When wurtzite cadmium(II) selenide(10-10) in P63mc, hexagonal (14.8 Å film) is calculated with rVV10 (remark: doubtful: it includes the strain energy of another functional's geometry), the surface energy σ is 0.40 J/m². We ran DFT (PBE) on the V_Ba (q = 0) defect (16-fold site) in K2BaSi4 in Ima2, orthorhombic (28-atom cell, from the pure elements) and found that its formation energy is 2.63 eV. When a nanosheet of CoC2N2S2 in C2/m, monoclinic (2 layers) is calculated with rVV10, the net magnetic moment μ is 0.14 μB/atom. We ran DFT (PBE) on ordered Ta0.5Nb0.5N(100) in Imm2, orthorhombic (7.3 Å film) and found that its WF is 3.79 eV. We ran r²SCAN+rVV10+SOC on Zr5CuSn3 in P63/mcm and found that its density of states within about 0.4 eV of the Fermi energy is 0.716 states/eV per atom. When a sheet of HfSeTe in Cm (2 layers) is calculated with PBE+D3(BJ), the calculated band gap is 0.00 eV. When SnZnSSe in R3m, rhombohedral is calculated with DFT-LDA, the calculated Eg^dir is 0.799 eV. When a nanosheet of ScGe2SbSe5 in P3m1, trigonal (1 layer) is calculated with rev-vdW-DF2 (remark: doubtful), the CBM depth below vacuum is 5.57 eV. We ran DFT-LDA on chalcopyrite-type zinc tin antimonide and found that its enthalpy of formation is -0.02 eV per atom. When ordered Sc0.625Al0.375N in Cmm2, orthorhombic is calculated with r2SCAN meta-GGA (remark: doubtful: it includes the strain energy of another functional's geometry), the enthalpy of formation is -1.83 eV per atom. When SrMgSe2(110) in P4/mmm, tetragonal (14.8 Å film) is calculated with r2SCAN meta-GGA, the ionization energy is 4.64 eV. When the V_In (q = 0) defect in Pd3AuInSn in P3m1, trigonal (36-atom cell, from the pure elements) is calculated with r2SCAN meta-GGA (remark: doubtful: it includes the strain energy of another functional's geometry), the formation energy is 2.11 eV. We ran r2SCAN meta-GGA on rock-salt zirconium(III) nitride(001) in Fm-3m, cubic (11.4 Å film) and found that its mean nearest-neighbour distance is 2.251 Å, its z_max − z_min of the slab's atomic positions is 9.302 Å and its shortest interatomic distance is 2.188 Å. When the (110) surface of beta-cristobalite SiO2 in I-42d (12.5 Å film) is calculated with DFT (PBE), the ionization energy is 8.17 eV. Experimentally, SiO2 (amorphous) has an ionisation energy of 9.4 eV. We ran r²SCAN+D3(BJ) on ordered SnS1.5Se0.5 in P3m1, trigonal and found that its calculated largest energy gap near the Fermi level is 0.890 eV and its calculated E_LUMO − E_HOMO is 0.890 eV. When the (110) surface of InTe in C2/m (16.6 Å film) is calculated with r2SCAN meta-GGA, the ionization energy is 5.35 eV. When Sr4As2O(100) in I4/mmm, tetragonal (7.3 Å film) is calculated with MACE-MPA-0 (machine-learned potential), the surface energy σ is 0.63 J/m². We ran PBE+D3 on the (11-20) surface of In3GaP4 in R3m (10.2 Å film) and found that its calculated band gap is 1.09 eV. Measurements on In0.75Ga0.25P (P63mc) find a band gap of 1.6 eV (nanostructure, 10 K, photoluminescence assigned to band-to-band emission). We ran DFT (PBE) on InSb3Se2Te4 in Cm, monoclinic and found that its a is 21.11 Å, its cell length b is 4.249 Å, its unit cell dimension c is 7.318 Å, its density is 5.850 g/cm³, its mean nearest-neighbour distance is 2.898 Å and its angle between the a and c axes of the conventional cell is 96.50 degrees. We ran DFT (PBEsol) on the (100) surface of Ge4Si in C2/m (5.7 Å film, hydrogen-capped) and found that its centre-to-centre vertical distance between the film's highest and lowest atoms other than hydrogen is 4.597 Å and its smallest separation between two non-hydrogen atoms is 2.342 Å. We ran DFT (PBEsol) on zirconium disilicide(110) in Cmcm, orthorhombic (7.1 Å film) and found that its density of states within about 0.2 eV of the Fermi energy is 0.404 states/eV per atom. When wurtzite magnesium selenide(11-20) (8.4 Å film) is calculated with PW91, the ionization energy is 6.33 eV. We ran PET-MAD-S 1.6 (machine-learned potential) on MgSc3Ag4 in Im-3m and found that its polycrystalline shear modulus in the Voigt-Reuss-Hill approximation is 29.58 GPa, its E_VRH is 78.24 GPa, its highest phonon frequency at q = 0 for the cell used in the calculation is 215.2 cm-1, its enthalpy of mixing ΔH_mix from the Pm-3m end members ScAg and MgAg is 33.77 meV per atom, its Poisson's ratio νH in the Hill approximation is 0.323 and its longitudinal wave velocity of the polycrystalline aggregate is 4.264 km/s. When orthorhombic plumbous oxide is calculated with rVV10, the enthalpy of formation is -1.23 eV per atom. As measured, PbO (Pbcm) has a formation enthalpy of -1.13 eV/atom (298 K, yellow form).